First-principles data

Task: estimate the DFT (PBEsol) result for Sc₃Sn in P6₃/mmc (with the lattice vectors of Ti₃Sn) (remark: without LO-TO splitting).
Answer: highest-frequency Γ mode without LO–TO splitting 319 cm-1

Task: estimate the r2SCAN meta-GGA result for ordered ZnSe₀.₆Te₀.₄ in R3m (remark: without LO-TO splitting).
Answer: highest-frequency Γ mode without LO–TO splitting 236 cm-1

Task: estimate the HSE06 hybrid DFT result for WV₃C₄ in Pmm2 (with the lattice vectors of WMo₃C₄).
Answer: theoretical band gap 0.00 eV

Q: What does MACE-MPA-0 (machine-learned potential) give for Ag₃In₂Ge in P6/mmm?
A: The lowest q = 0 optical phonon frequency ν_opt (minus sign if imaginary) is -42.01 cm-1.

Q: What does DFT (PBEsol) give for ordered Mg₀.₅Zn₀.₅S₀.₇₅Se₀.₂₅ in R3m (remark: without LO-TO splitting)?
A: The highest-frequency Γ mode without LO–TO splitting is 379 cm-1.

Q: What does MS-PBEl give for ordered Ba₀.₅Ca₀.₅IrN in P4̄m2?
A: The density of states N(E) averaged over approximately E_F ± 0.2 eV is 0.311 states/eV per atom.

Q: What does DFT (PBEsol) give for Sn₂GeSi₉ in P3m1 (+2.4% axial strain along [0001] at fixed cross-section)?
A: The lowest q = 0 optical phonon frequency ν_opt (minus sign if imaginary) is 38.67 cm-1.

Q: What does PET-MAD-S 1.6 (machine-learned potential) give for ScTi₅ in P6̄2m?
A: The K_0 is 91 GPa.

Q: What does WC give for KGaSn in P6₃/mmc?
A: The formation energy from the elements is -0.24 eV atom⁻¹.

Q: What does PET-OMAD-S (machine-learned potential) give for TiPtSi in F4̄3m (under 4 GPa)?
A: The mean κ_lat (T = 300 K) is 33.20 W m⁻¹ K⁻¹ and the average κ_L at room temperature (isotopically pure) is 34.94 W m⁻¹ K⁻¹.

Task: estimate the PET-MAD-S 1.6 (machine-learned potential) result for ordered AcLuTe₂.₅S₀.₅ in Cm.
Answer: atomic volume 32.9 Å^3/atom

Q: What does GAM give for CrSi₂ in Fddd?
A: The G_VRH is 207.5 GPa, the isotropic Young's modulus in the Voigt–Reuss–Hill (VRH) scheme is 498.0 GPa, the Poisson's ratio from the Hill-averaged bulk and shear moduli is 0.200, the longitudinal acoustic velocity (polycrystalline average) is 10.08 km/s and the transverse acoustic velocity v_T in polycrystalline form is 6.169 km/s.
Measurements on CrSi2 (P6222) find a shear modulus of 147 GPa, a Young's modulus of 354.6 GPa and a Poisson's ratio of 0.16 (single crystal).